Task: estimate the DFT-r2SCAN result for ErPdSb [F-43m].
Answer: C33 159 GPa, C44 54.1 GPa and C66 54.1 GPa

Q: What does r2SCAN+rVV10 give for half-Heusler TiCoSb?
A: The net magnetization is 0.00 Bohr magnetons per atom.

Task: estimate the G0W0 from r2SCAN result for Ga2SnGeS6 [Fdd2] (on the r2SCAN+rVV10 structure).
Answer: calculated smallest direct gap 2.56 eV

Task: estimate the DFT (LDA) result for A15 Nb3Sn [Pm-3n, cubic].
Answer: shear modulus (isotropic average) 39.0 GPa, polycrystalline elastic modulus E 110 GPa, isotropic Poisson's ratio 0.402, C11 244 GPa, C12 159 GPa and C13 159 GPa
In experiments on it, the Young's modulus is 130 GPa (A15, polycrystal, 300 K, reacted layer, about 1-2 at.% Cu, slightly Sn-poor, vibrating reed), the C11 is 253.8 GPa (single crystal, 300 K, ultrasonic velocity) and the C12 is 112.4 GPa (single crystal, 300 K, 24.5 at.% Sn, ultrasonic).

Task: estimate the BEEF-vdW result for orthorhombic PdSe2.
Answer: enthalpy of formation -0.25 eV atom⁻¹

Q: What does r2SCAN+D4 give for β′-MgAg?
A: The enthalpy of formation is -0.20 eV atom⁻¹.
When it is measured, the formation enthalpy is -36.9 kJ/mol (at 273 K, by solution calorimetry).

Q: What does OFR2 give for antifluorite Mg2Sn [Fm-3m, cubic]?
A: The enthalpy of formation is -0.23 eV atom⁻¹.
In experiments on it, the formation enthalpy is -76.57 kJ/mol, or -0.2645 eV/atom (antifluorite, 300 K).

Q: What does BEEF-vdW give for YCu2 [Imma, orthorhombic]?
A: The C33 is 114 GPa, the C44 is 18.5 GPa and the C66 is 16.5 GPa.

Q: What does DFT-PBEsol give for ErCl3 [C2/m, monoclinic]?
A: The enthalpy of formation is -2.34 eV atom⁻¹.
When it is measured, the formation enthalpy is -998.7 kJ/mol (298 K).

Q: What does vdW-DF2 give for B2 FeAl?
A: The net magnetization is 0.33 Bohr magnetons per atom.

Task: estimate the DFT-PBE result for ilmenite NiTiO3 [R-3, rhombohedral].
Answer: unit-cell parameter a 5.057 Å and unit-cell edge length c 13.836 Å
As measured, NiTiO3 (R-3) has a = 5.044, c = 13.819 Å (ilmenite).

Q: What does an optimally tuned hybrid with spin-orbit coupling give for rhombohedral BiI3 [R-3, rhombohedral] (using the r2SCAN-rVV10 relaxed structure)?
A: The calculated band gap is 2.25 eV.
As measured, it has an optical gap of 1.68 eV (UV-Vis).

Task: estimate the DFT-HSE06 result for α-Mg.
Answer: V/N 22.9 Å3/atom
Measurements on Mg (P63/mmc) find a volume of 23.24 Å³/atom (diffraction).

Task: estimate the AM05 result for famatinite-type Cu3SbSe4.
Answer: shear modulus (isotropic average) 22.4 GPa, polycrystalline elastic modulus E 60.4 GPa, isotropic Poisson's ratio 0.347, C11 86.1 GPa, C12 56.6 GPa and C13 56.1 GPa
When it is measured, the shear modulus is 19 GPa (298 K), the Young's modulus is 53 GPa (298 K) and the Poisson's ratio is 0.3 (polycrystal, 96.6% dense, 295 K, from measured sound velocities).

Q: What does AM05 give for K2SO4 [Pnma]?
A: The shear modulus (isotropic average) is 12.1 GPa, the polycrystalline elastic modulus E is 31.1 GPa, the isotropic Poisson's ratio is 0.291, the C11 is 45.1 GPa, the C12 is 16.4 GPa and the C13 is 15.1 GPa.
Experiment gives K2SO4 (Pnma) a shear modulus of 17.4 GPa, a Young's modulus of 44.1 GPa and a Poisson's ratio of 0.27.

Q: What does rVV10 give for defect chalcopyrite CdIn2Te4?
A: The unit-cell parameter a is 6.364 Å and the unit-cell edge length c is 12.703 Å.
When CdIn2Te4 (I-4) is measured, a = 6.205, c = 12.4 Å (thiogallate).

Task: estimate the DFT (LDA) result for BaMnO3 [P63mc, hexagonal] (remark: the highest polar mode's).
Answer: TO(Γ) frequency 624 1/cm

Q: What does HSEsol give for YAlO3 perovskite?
A: The enthalpy of formation is -3.59 eV atom⁻¹.
Experiment gives YAlO3 (Pnma) a formation enthalpy of -1813.4 kJ/mol (perovskite, 298 K).

Q: What does B3LYP give for MgAl2O4 spinel [Fd-3m]?
A: The C33 is 279 GPa, the C44 is 155 GPa and the C66 is 155 GPa.
When MgAl2O4 (Fd-3m) is measured, the C44 is 154.8 GPa (spinel, single crystal, MHz ultrasonics).

Q: What does RPBE give for spinel Co3S4?
A: The local spin moment on Co is 1.28 Bohr magnetons.

Task: estimate the G0W0 from r2SCAN result for GaN (geometry: r2SCAN).
Answer: calculated smallest direct gap 3.50 eV
In experiments on it, the band gap is 3.4 eV (wurtzite, at Γ).

Task: estimate the revPBE result for Ba5Nb4O15 [P-3m1, trigonal].
Answer: electronic dielectric constant 4.92

Q: What does BLYP give for cubic Laves phase NdIr2?
A: The enthalpy of formation is -0.79 eV atom⁻¹.
In the lab, it shows a formation enthalpy of -203 kJ/mol (give or take 0.016, by direct synthesis calorimetry).

Task: estimate the DFT (LDA) result for NaH3Se2O6 [P21/c, monoclinic].
Answer: enthalpy of formation -1.31 eV atom⁻¹
When it is measured, the formation enthalpy is -1316.6 kJ/mol (single crystal, 298.15 K, solution/reaction calorimetry).